Calculated properties

formula  symmetry  functional  remark  result  measured
ferroelectric lithium metaniobate  R3c, #161  PBE  -  mean high-frequency relative permittivity 5.270; directionally averaged long-wavelength refractive index 2.296; birefringence (ne − no) -0.063  electronic permittivity 4.5 (single crystal, at 1060 nm, square of refractive index at 1.06 um), refractive index 2.3 (at 488 nm, 298 K), size of the birefringence 0.09 (single crystal, at 589 nm)
HfZrO4  Pban  PBE  -  mean high-frequency relative permittivity 5.257; directionally averaged long-wavelength refractive index 2.293  -
ordered Sc0.25Al0.5In0.25N  Pmmm, #47  LDA  -  mean high-frequency relative permittivity 7.200; directionally averaged long-wavelength refractive index 2.683  -
germanium(IV) selenide (GeSe2)  P3_121, #152  PBEsol  doubtful  mean high-frequency relative permittivity 11.25; directionally averaged long-wavelength refractive index 3.353  GeSe2 (phase not stated): refractive index 2.65 (at 589 nm, least principal value)
Na2AlInSi4O12  C2  PBE  -  mean high-frequency relative permittivity 2.955; directionally averaged long-wavelength refractive index 1.719  -
zinc-blende BP  F-43m  PBEsol  doubtful  mean high-frequency relative permittivity 9.336; directionally averaged long-wavelength refractive index 3.055  electronic permittivity 7.8 (300 K), refractive index 3.32 (at 488 nm, 298 K, Brewster angle)
sodium metaniobate (NaNbO3)  R3c, #161  PBEsol  -  mean high-frequency relative permittivity 5.416; directionally averaged long-wavelength refractive index 2.327; birefringence (ne − no) -0.066  -
zinc-blende AlP  F-43m  PBEsol  -  mean high-frequency relative permittivity 8.321; directionally averaged long-wavelength refractive index 2.885; birefringence (ne − no) 0.000  electronic permittivity 7.54, refractive index 3 (zincblende, 300 K)
HfZrTi2O8  Amm2  PBEsol  -  mean high-frequency relative permittivity 6.849; directionally averaged long-wavelength refractive index 2.617  -
Na4MgTe2Cl2  I4/mmm  PBE  -  mean high-frequency relative permittivity 4.596  -
Hf1 O4 Sn1  Pmmm, #47  PBEsol  -  mean high-frequency relative permittivity 4.581; directionally averaged long-wavelength refractive index 2.140  -
Al1 La2 O6 Sc1  R-3, #148  PBE  -  mean high-frequency relative permittivity 4.913; directionally averaged long-wavelength refractive index 2.216; birefringence (ne − no) -0.072  -
lanthanum aluminium oxide (LaAlO3)  C2/m, #12  PBEsol  -  mean high-frequency relative permittivity 3.756; directionally averaged long-wavelength refractive index 1.938  LaAlO3 (R-3c): refractive index 2 (at 1240 nm, spectroscopic ellipsometry); LaAlO3 (phase not stated): electronic permittivity 4
Al1 In1 O3  R-3c, #167  PBE  -  mean high-frequency relative permittivity 4.055; directionally averaged long-wavelength refractive index 2.014  -
tetragonal perovskite lead(II) titanate  -  PBE  -  mean high-frequency relative permittivity 6.150; directionally averaged long-wavelength refractive index 2.480  electronic permittivity 6.25, refractive index 2.75 (tetragonal, at 589 nm)
vacancy-ordered double perovskite Rb2HfCl6  Fm-3m  PBE  -  mean high-frequency relative permittivity 2.706; directionally averaged long-wavelength refractive index 1.645; birefringence (ne − no) 0.000  -
caesium silver antimony chloride double perovskite  Fm-3m, #225  PBEsol  -  mean high-frequency relative permittivity 4.868; directionally averaged long-wavelength refractive index 2.206; birefringence (ne − no) 0.000  -
aluminium trifluoride (AlF3)  Pm-3m, #221  PBEsol  -  mean high-frequency relative permittivity 1.915; directionally averaged long-wavelength refractive index 1.384; birefringence (ne − no) 0.000  AlF3 (triclinic): refractive index 1.38 (at 589 nm)
ordered Al0.5Ga0.5P0.5As0.5  Pmc2_1, #26  PBEsol  doubtful  mean high-frequency relative permittivity 10.27; directionally averaged long-wavelength refractive index 3.204  -
scheelite-type yttrium vanadate  -  PBEsol  -  mean high-frequency relative permittivity 5.101; directionally averaged long-wavelength refractive index 2.259; birefringence (ne − no) -0.101  YVO4 (I41/amd): refractive index 1.97 (at 800 nm), size of the birefringence 0.2225 (single crystal, at 633 nm, 298 K)
C2 Si1 Zr1  P6_3mc, #186  PBEsol  doubtful  mean high-frequency relative permittivity 14.55; directionally averaged long-wavelength refractive index 3.815  -
Al1 Ga1 In1 N4 Y1  Cm, #8  PBEsol  -  mean high-frequency relative permittivity 6.703; directionally averaged long-wavelength refractive index 2.589  -
Ba1 Ca1 N2 Zn1  Cmcm, #63  r2SCAN  doubtful  mean high-frequency relative permittivity 6.114; directionally averaged long-wavelength refractive index 2.473  -
ScInGa2O6  R3  PBE  -  mean high-frequency relative permittivity 4.731; directionally averaged long-wavelength refractive index 2.175; birefringence (ne − no) -0.056  -